Within r²SCAN, PtTc3 (space group P63/mmc) (slab: large) (remark: −0.76 eV on another face) is found to have a N adsorption energy (r2SCAN) of -1.57 eV.
Within r²SCAN, As49Ir3La4Os12 (space group R3) is found to have a magnetic moment per atom of 0.00 μB per atom.
Ag3MnNi2 (space group Fd-3m) was studied in r²SCAN, where its maximum on-site magnetic moment equals 3.54 μB, its saturation magnetic polarisation Js equals 0.58 T, its magnitude of the spin polarization at the Fermi level equals 8 % and its min(E_non-FM) − EFM equals 37 meV per magnetic atom.
Within r²SCAN, Ga3Ni2Sb (space group R3m) is found to have a volume per atom of 16.1 Å^3/atom.
Within r2SCANh, PbLa7GaAl7O24 (space group P1) is found to have a calculated density of 6.91 g/cm^3.
Within r2SCAN+rVV10, Na2C13(BH4) (space group P3) is found to have a sliding energy barrier of 0.13 meV Å⁻² and a sliding energy barrier (higher value if there are two interlayer gaps) of 0.13 meV Å⁻².
Within r²SCAN, ScTi2B6 (space group R-3m) is found to have a computed energy gap of 0.00 eV.
Within r2SCAN+rVV10, Br2C12Pr (space group Cmme) is found to have a shear elastic modulus of 64 GPa and an elastic modulus of 156 GPa.
Within r²SCAN, NaPt8 (space group P3m1) is found to have a calculated density of 19.13 g/cm^3, a cohesive energy (E_coh) of 5.26 eV atom⁻¹ and a total density of states (TDOS) at EF of 1.271 per eV per atom.
Within HSE, Ag2Cl8MnNa4 (space group I4/mmm) is found to have a computed energy gap of 3.34 eV.
Within r²SCAN, the (001) surface of Co2NiPt3 (space group P21/m) is found to have a workfunction of 5.04 eV.
Within HSE, Be3Ga2Hf3O12 (space group Ia-3d) is found to have a computed direct gap Eg^dir of 5.13 eV and a bandgap calculated with spin–orbit coupling (SOC) of 5.14 eV.
Within HSE, Ca2PbO4 (calcium plumbate) (space group Fd-3m) is found to have a computed direct gap Eg^dir of 2.34 eV and a bandgap calculated with spin–orbit coupling (SOC) of 2.35 eV. In experiments on Ca2PbO4 (Pbam), the optical gap is 2.94 eV (from a Tauc plot, at an unstated temperature, by diffuse reflectance, on a powder).
Bi3Te6Y7 (space group P-31m) was studied in r2SCAN+rVV10, where its shear elastic modulus equals 28 GPa and its elastic modulus equals 68 GPa.
Within r²SCAN, B8LiMo3 (space group C2/m) is found to have a magnetic moment per atom of 0.00 μB per atom.
Within PET-OMat, by classical dynamics at 300 K, NdB6 (space group Pm-3m) (temperature: 1600) is found to have a linear thermal expansion coefficient at room temperature from molecular dynamics with a universal interatomic potential of 10.3 ×10⁻⁶ K⁻¹.